Calculated properties

α-beryllium dihydride [Ibam, #72] | r2SCANh | theoretical smallest direct band-gap energy Eg,dir: 6.72 eV
Sn2ZnK2Se6 [P4/ncc, #130], on the r2SCAN+rVV10 structure | CAM-B3LYP | theoretical smallest direct band-gap energy Eg,dir: 5.19 eV
Ag2NbS8P2 [Pnma, #62] | r2SCAN0 | theoretical smallest direct band-gap energy Eg,dir: 3.67 eV
rhombohedral bismuth iodide, on the r2SCAN+rVV10 structure | PBE0 | theoretical smallest direct band-gap energy Eg,dir: 3.74 eV [measured: smallest direct gap = 1.96 eV (single crystal, spectroscopic ellipsometry)]
HgBaS2 [Pmc21, #26] | r2SCAN0 | theoretical smallest direct band-gap energy Eg,dir: 2.90 eV
Sn3HgCs2S8 [P212121, #19] | HSEsol | theoretical smallest direct band-gap energy Eg,dir: 2.76 eV [measured: band gap = 2.72 eV (orthorhombic)]
CdNa2Ge2Se6 [Cc, #9], on the r2SCAN+rVV10 structure | DD-RSH-CAM with spin-orbit coupling | theoretical smallest direct band-gap energy Eg,dir: 3.06 eV
Zn2CaP2 [P-3m1, #164], on the r2SCAN structure | evGW0 | theoretical smallest direct band-gap energy Eg,dir: 2.15 eV
sylvanite AuAgTe4 | B3LYP | theoretical smallest direct band-gap energy Eg,dir: 1.31 eV
monoclinic cerium orthophosphate | SCAN | theoretical smallest direct band-gap energy Eg,dir: 0.99 eV
dodecacalcium hepta-aluminate (Ca12Al14O33) [I-4, #82] | revTPSS | theoretical smallest direct band-gap energy Eg,dir: 2.25 eV [measured: Ca12Al14O33 (I-43d): band gap = 7.0 eV (stoichiometric insulating C12A7, approximate)]
BaDy2CuO5 [Pnma] | PBE+D3 (remark: 4f levels left out) | theoretical smallest direct band-gap energy Eg,dir: 0.85 eV
orthoferrite SmFeO3 [Pnma] | r2SCAN0 (remark: 4f levels left out) | theoretical smallest direct band-gap energy Eg,dir: 5.10 eV [measured: optical gap = 2.06 eV]
chalcostibite copper antimony disulphide | PBE0 | theoretical smallest direct band-gap energy Eg,dir: 2.33 eV [measured: smallest direct gap = 1.41 eV (orthorhombic chalcostibite, powder, UV-VIS-NIR diffuse reflectance)]
ZnMn2O4 [I41/amd] | revPBE+D3 | theoretical smallest direct band-gap energy Eg,dir: 0.98 eV [measured: band gap = 1.7 eV (spinel, p-type)]
rutile-type cobalt difluoride | r2SCAN+U | theoretical smallest direct band-gap energy Eg,dir: 3.86 eV
ferberite (iron(II) tungstate) | PBE | theoretical smallest direct band-gap energy Eg,dir: 0.07 eV
orthorhombic diarsenic pentoxide | optB86b-vdW | theoretical smallest direct band-gap energy Eg,dir: 1.85 eV
livingstonite (HgSb4S8), on the r2SCAN+rVV10 structure | HSE06 | theoretical smallest direct band-gap energy Eg,dir: 1.85 eV
calcite calcium carbonate [R-3c, #167] | AM05 | theoretical smallest direct band-gap energy Eg,dir: 5.14 eV
tetragonal thallium indium telluride [I4/mcm, #140], on the r2SCAN+rVV10 structure | G0W0@r2SCAN | theoretical smallest direct band-gap energy Eg,dir: 1.40 eV
CsSbSe2 [P21/c, #14], on the r2SCAN+rVV10 structure | r2SCANh | theoretical smallest direct band-gap energy Eg,dir: 2.30 eV
manganese thiophosphate (MnPS3) [C2/m, #12] | B3LYP (remark: it relaxed far from the starting structure) | theoretical smallest direct band-gap energy Eg,dir: 3.55 eV [measured: band gap = 3.0 eV]
palladium monoselenide (PdSe) [P42/mbc, #135], on the r2SCAN structure | r2SCANh | theoretical smallest direct band-gap energy Eg,dir: 0.93 eV